DFT results

When SnGeSi2O8 in Pm (+1.6% uniaxial strain along [001]) is calculated with r²SCAN, the calculated smallest direct gap is 3.089 eV.
When SnGe2SiO8 in Imm2 (at 4 GPa) is calculated with HSE06@PBE, the calculated smallest direct gap is 3.933 eV.
When lutetium scandate in R3m, No. 160 (+3% uniaxial strain along [0001]) is calculated with GGA-PBEsol (remark: without LO-TO splitting), the highest zone-center phonon is 595 cm⁻¹.
When Ni4SiGe3 in Pm, No. 6 (-2.4% biaxial strain in the (100) plane, other dimensions held) is calculated with r²SCAN, the density of states within about 0.2 eV of the Fermi level is 0.259 states/eV per atom.
We ran MACE-MPA-0 (machine-learned potential) on rhodium in P6_3/mmc, No. 194 and found that its volume is 14.1 Å³ per atom. As measured, Rh (Fm-3m) has a volume of 13.75 Å³/atom (diffraction).
We ran MACE-MPA-0 (machine-learned potential) on BaSiO2S in P4/mmm, No. 123 and found that its elastic constant C11 is 124.5 GPa, its elastic constant C12 is 154.2 GPa, its elastic constant C13 is 56.08 GPa, its elastic constant C33 is 192.5 GPa and its elastic constant C44 is 66.89 GPa.
We ran PW91 on Fe3Ge in Pm-3m and found that its density of states within about 0.2 eV of the Fermi level is 0.709 states/eV per atom, its mean Fermi velocity is 2.481 10⁵ m/s, its spin polarisation near the Fermi level is -61.76 % and its largest spin moment on one atom is 2.151 μB. Experiment gives it an ordered moment of 2.2 μB (for Fe, by magnetisation measurements).
We ran r2SCAN+D3(BJ) on GeSSe in P2_1/m, No. 11 and found that its volume is 21.3 Å³ per atom.
When CoMo2 in Fm-3m, No. 225 is calculated with DFT-LDA (remark: not the ground state; doubtful), the magnetic moment is 0.00 μB per atom.
We ran PET-OMat-S (machine-learned potential) on B2AlSb3 in I-4m2, No. 119 and found that its bulk modulus is 73 GPa.
We ran PET-OMat-S (machine-learned potential) on B2 ruthenium aluminide (remark: without LO-TO splitting) and found that its highest zone-center phonon is 305 cm⁻¹.
When Ti8C5 in R-3m, No. 166 (+1.5% biaxial strain in the (0001) plane) is calculated with GFN1-xTB (tight binding), the energy relative to the unstrained cell is 5.861 meV/atom and the mean in-plane stress, positive in tension is 4.988 GPa.
We ran PBEsol+U on HfTiO4 in P63 and found that its calculated band gap is 4.40 eV. Measurements on HfTiO4 (orthorhombic, Pbcn) find an optical gap of 3.42 eV (nanostructure, nanocrystalline sputtered film, allowed indirect transition, optical transmission).
We ran PET-OMat-S (machine-learned potential) on TaSTe in F-43m, No. 216 (remark: doubtful: the cell is unstable against strain in DFT) and found that its bulk modulus is 57 GPa.
When FeAlBi2O6 in R3, No. 146 (-1.5% uniaxial strain along [0001]) is calculated with GGA-PBEsol (remark: not the ground state), the magnetic moment is 0.50 μB per atom.
When MnTiPb2O6 in P4/mmm, No. 123 is calculated with r²SCAN, the magnetic moment is 0.30 μB per atom.
We ran optB86b-vdW on sodium bifluoride in R-3m, No. 166 and found that its lowest optical phonon at the zone centre (negative if imaginary) is 158.5 cm⁻¹.
When NiCoFe in P3m1, No. 156 (+1% uniaxial strain along [0001]) is calculated with GGA-PBEsol, the magnetic moment is 1.55 μB per atom. Experimentally, unstrained Fe0.333Co0.333Ni0.333 (alloy, Fm-3m) has a saturation moment per atom of 1.702 μB (5 K, SQUID magnetometry).
We ran DFT-LDA on a two-dimensional crystal of triniobium octaiodide and found that its work function is 4.40 eV.
When tin diselenide in I-42d, No. 122 (on the lattice of SnS2) is calculated with r²SCAN, the calculated smallest direct gap is 1.574 eV. In experiments on unstrained SnSe2 (CdI2 type, P-3m1), the smallest direct gap is 1.62 eV (single crystal, 300 K, forbidden direct transitions, optical absorption edge).
When ScBN2 in P3m1, No. 156 is calculated with GW (G0W0 from PBE), the calculated smallest direct gap is 3.063 eV.
When Cu7AuO4 in P2/m, No. 10 is calculated with GGA-PBEsol, the mean distance from the Au site to its 2 nearest neighbours is 2.043 Å.
When a two-dimensional crystal of HgPbSe2 (+1.5% biaxial strain in its plane) is calculated with r²SCAN, the electron effective mass is 0.05 electron masses.
We ran GGA-PBEsol on GeC3O8 in C2 and found that its volume is 8.9 Å³ per atom.
When KLaO2 in R-3m (+3.6% biaxial strain in the (10-10) plane) is calculated with DFT-LDA, the strain normal to the (10-10) plane is -2.042 %.
When Ti3N2O3 in Cm, No. 8 is calculated with GGA-PBE, the volume is 11.6 Å³ per atom.
We ran GGA-PBEsol on MoSi2-type Al2Os (+1.6% biaxial strain in the (001) plane, other dimensions held) and found that its lowest optical phonon at the zone centre (negative if imaginary) is 233.2 cm⁻¹.
When copper aluminum ditelluride in P3m1, No. 156 (+0.5% biaxial strain in the (0001) plane) is calculated with GGA-PBEsol, the lattice constant a is 4.257 Å, the lattice constant c is 6.944 Å, the density is 5.267 g/cm³, the mean distance to the nearest neighbour is 2.556 Å, the shortest distance from Te to its first shell of neighbours is 2.526 Å and the longest distance from Te to its first shell of neighbours is 2.731 Å. Experimentally, unstrained CuAlTe2 (chalcopyrite, I-42d) has a density of 5.5 g/cm³.
We ran HSE06@PBE on Ta2PbLi2O7 in I4/mmm, No. 139 and found that its calculated band gap is 3.87 eV.
We ran WC on PbSnSbCl in R3m (+2% biaxial strain in the (0001) plane) (remark: doubtful: the gap is so narrow that the bands may be crossed or inverted) and found that its calculated band gap is 0.09 eV.
When ThCr2Si2-type Ir2YSi2 is calculated with GGA-PBE, the volume is 16.6 Å³ per atom. As measured, Ir2YSi2 (P4/nmm) has a volume of 16.12 Å³/atom (293 K, diffraction).
When AlZrN in P31m, No. 157 (on the lattice of TiAlN) is calculated with GGA-PBE, the mean distance to the nearest neighbour is 2.027 Å and the mean distance from the Zr site to its 3 nearest neighbours is 2.269 Å.